We ran r2SCAN+rVV10 on chalcopyrite SnCdSb2 and found that its formation energy is -0.05 eV per atom.
As measured, Ag2Ba (Imma) has a volume of 27.99 Å³/atom (293 K, diffraction). We ran r2SCAN on Ag2Ba (space group Imma) and found that its volume is 28.4 Å³ per atom.
When Ni3Sc2 (space group Cmce) is calculated with r2SCAN, the formation energy is -0.43 eV per atom.
When CuGd3O6 (1-10) (space group P-1) is calculated with r2SCAN+U, the ionization energy is 5.90 eV.
When Sn4HgS8 (0001) (space group R-3m) is calculated with r2SCAN+rVV10, the surface energy is 0.12 J/m².
We ran r2SCAN on SmNd4N4 (space group C2/m) and found that its bulk modulus is 107 GPa.
When tetragonal YOF is calculated with r2SCAN, the elongation of the equilibrium shape is 1, the flatness of the equilibrium shape is 1.08, the share of the equilibrium shape on its main form of face is 95 %, the mean surface energy of the equilibrium shape is 0.83 J/m², the formation energy of a 5 nm particle is -4.096 eV per atom and the sphericity of the equilibrium shape is 0.86.
When Zn7CrBa8As8F8 (space group I-4m2) is calculated with r2SCANh, the volume is 21.5 Å³ per atom.
When BiTeS (space group C2/m) is calculated with HSE06 with spin-orbit coupling, the narrowing of HSE06's band gap by spin-orbit coupling is 0.08 eV.
We ran r2SCAN on UNi8 (space group I4/mmm) and found that its shear modulus is 64 GPa and its Young's modulus is 175 GPa.
We ran r2SCAN on NiFe3Si (space group P213) and found that its volume is 11.6 Å³ per atom.
When Pt9Tb2Ge3 (space group C2/c) is calculated with r2SCAN, the formation energy is -0.84 eV per atom.